[SevenNet-l3i5 (machine-learned potential)] Ag₇Cu₅Sn₃Sb (space group Pmm2, no. 25): V/N = 18 Å³ per atom
[Tersoff (force field)] BeO (space group F-43m): V/N = 7 Å³ per atom; vs experiment: BeO (P63mc): volume = 6.90 Å³/atom (diffraction)
[PET-OMat-S (machine-learned potential)] FeCo₄ (space group C2/m, no. 12), uniaxial [100] strain of +1%: V/N = 11 Å³ per atom
[PET-OMat-S (machine-learned potential)] YGaAlN₃ (space group Cm, no. 8): V/N = 13 Å³ per atom
[PBEsol] Sb2Si2O7 (space group Fd-3m): V/N = 10 Å³ per atom
[PET-MAD-S 1.6 (machine-learned potential)] copper zinc tin selenide (space group I4̄2m, no. 121), (001)-plane biaxial strain: +1.6%: V/N = 23 Å³ per atom; vs experiment: unstrained Cu2ZnSnSe4 (I-42m): volume = 22.93 Å³/atom (diffraction)
[PET-MAD-S 1.6 (machine-learned potential)] Zn₂STe (space group P3m1, no. 156), uniaxial [11̄00] strain of -1.5%: V/N = 24 Å³ per atom
[PBE] SnSi₂O₆ (space group C2, no. 5), at p = 9 GPa: V/N = 12 Å³ per atom